PBE gives Ba1 Ni1 Sn3 (space group I4mm, #107) a volume of 26 Å³/atom.

r²SCAN gives F4 Hg1 Pb1 (space group P4/mmm, #123) a volume of 16 Å³/atom.

r²SCAN predicts that LiCuAsO4 (space group Imma) has a volume of 10 Å³/atom.

r²SCAN+rVV10 gives Fe1 Ga1 O4 Tl2 (space group I4̄, #82) a volume of 16 Å³/atom.

r²SCAN gives O6 Ru2 Sr1 (space group C2/m, #12) a volume of 14 Å³/atom.

r²SCAN predicts that Au1 In3 Pt2 Sc3 (space group P6̄2m, #189) has a volume of 20 Å³/atom.

r²SCAN predicts that B1 Eu1 Pd3 (space group Pm3̄m, #221) has a volume of 16 Å³/atom. Experiment gives B1 Eu1 Pd3 (Pm-3m) a volume of 14.78 Å³/atom (diffraction).

r²SCAN+rVV10 gives Cs2 Mn2 Se4 Zn1 (space group P4₂/nnm, #134) a volume of 29 Å³/atom.

r²SCAN predicts that F7 Nb1 Sn1 (space group P2₁/m, #11) has a volume of 14 Å³/atom.

PBE gives DyPd2Ga (space group Fm-3m) a volume of 18 Å³/atom.

r²SCAN gives Ac1 Ge2 Ir2 (space group I4/mmm, #139) a volume of 20 Å³/atom.

r²SCAN+U gives Fe3 Li2 Nb1 O8 (space group Cc, #9) a volume of 11 Å³/atom.

HSE06 predicts that Ca3MgSi2O8 (space group C2/c) has a volume of 12 Å³/atom. In experiments on it, the volume is 11.76 Å³/atom (293 K, diffraction).

r²SCAN gives Li1 O3 Os1 (space group Pmma, #51) a volume of 10 Å³/atom.

r²SCAN gives In1 K3 P2 (space group Ibam, #72) a volume of 31 Å³/atom.

r²SCAN+rVV10 predicts that Ag5 Al2 Fe3 S10 (space group Pm, #6) has a volume of 21 Å³/atom.